Simulation summary

compound; symmetry; system; functional; remark; result; experimental value
Ni6AuCu2Sn3 (10-10); No. 164; t_film = 10.9 Å; DFT (PBEsol); -; "mean nearest-neighbour distance 2.488 Å; z_max − z_min of the slab's atomic positions 9.697 Å; shortest nearest-neighbor distance 2.359 Å"; -
VWN2; No. 25; Sn_W center, Sn doping level: 25%; DFT (r2SCAN); -; "cell length a 2.804 Å; lattice parameter b 2.842 Å; c-axis lattice parameter 4.890 Å; average bond length at the dopant site (6 nearest neighbors) 2.268 Å; per-atom volume change ΔV/V_0 3.267 %"; -
InGaAsSb; No. 160; -; DFT (PBE); -; "cell length a 4.387 Å; c-axis lattice parameter 21.47 Å; mass density 5.306 g cm⁻³; mean nearest-neighbour distance 2.590 Å; shortest nearest-neighbor distance 2.492 Å"; -
TaNbCN; No. 156; C_N^{×} center, vs. pure elements, 36 atoms/cell; DFT (PBE); doubtful: it includes the strain energy of another functional's geometry; formation energy E_f 1.2 eV; -
IrNiSi2 (110); No. 25; t_film = 4.5 Å; RPBE; -; computed E_gap 0.0 eV; -
2H-lanthanum(II) bromide; -; 2D form, 1-layer; PBE+D3(BJ); -; DOS within ~0.2 eV of E_F 1.486 states/eV per atom; -
CdZn2SeTe2 (11-20); No. 156; t_film = 8.5 Å; hybrid DFT (HSE06); -; computed direct gap E_g,dir 2.521 eV; -
Mg3Zn2O5; No. 166; -; HSE03; -; "computed largest eigenvalue gap in the neighborhood of the Fermi level 4.483 eV; computed highest occupied to lowest unoccupied eigenvalue gap 4.483 eV"; -
alpha-cadmium diphosphide (010); -; t_film = 11.0 Å; HSE06@PBE; -; EA 3.7 eV; -
Au2P3; No. 12; Cu_Au center (2-fold site), 1 out of 12; revPBE+D3(BJ); doubtful: it includes the strain energy of another functional's geometry; ΔE_sub 0.2 eV; -
SrGaAl2Si; No. 164; Au_Ga center, 1 out of 8; PW91; doubtful: it includes the strain energy of another functional's geometry; ΔE_sub -0.7 eV; -
BaCaCu4O4; No. 119; -; TPSS; -; hole conductivity effective mass (directional harmonic mean) 3.735 m_e; -
BiMoN3; P4mm; sheet, 2 layers; DFT-LDA; -; cleavage energy 3.2 J/m²; -
BiSb3Se6; No. 8; -; DFT-LDA; doubtful: it includes the strain energy of another functional's geometry; E_form -0.3 eV per atom; -
α′-Ag3In; Pm-3m; -; PET-OMat-S (machine-learned potential); -; E_form 0.0 eV per atom; -
scrutinyite-type tin(IV) oxide; -; In_Sn center, 1 out of 8; BLYP; -; "net μ_spin per cell 1 μ_B; maximum spin magnetic moment on a single atom 0.100 μ_B"; -
AlOCl; Pmmn; -; rev-vdW-DF2; -; volume 15 Å³ per atom; volume = 16.71 Å³/atom (diffraction)
CuAsN2; I-42d; (110) surface, 4.8 Å film; MACE-MPA-0 (machine-learned potential); -; E_surf 0.5 J/m²; -
Fe; Fm-3m; (111) surface, 17.7 Å film; PW91; doubtful; DOS within ~0.2 eV of E_F 1.789 states/eV per atom; -
lithium gallium disulfide; No. 156; -; DFT (r2SCAN); doubtful: it includes the strain energy of another functional's geometry; E_form -1.1 eV per atom; -
orthorhombic MgGeN2; Pna21; (100) surface, 5.5 Å film; AM05; -; ionization energy 4.7 eV; -
germanium carbide; No. 194; 2D form, thickness of 5 layers; hybrid DFT (HSE06); -; ionization energy 5.3 eV; -
SnGe10Si; No. 6; V_Ge^{×} center (site 7 of 10), 24-atom supercell; DFT-LDA; -; DOS within ~0.4 eV of E_F 0.200 states/eV per atom; -
WMoSeTe3; No. 156; Li_i^{×} center, 24-atom supercell; DFT (PBE); doubtful; "net μ_spin per cell 0.000 μ_B; maximum spin magnetic moment on a single atom 0.000 μ_B"; -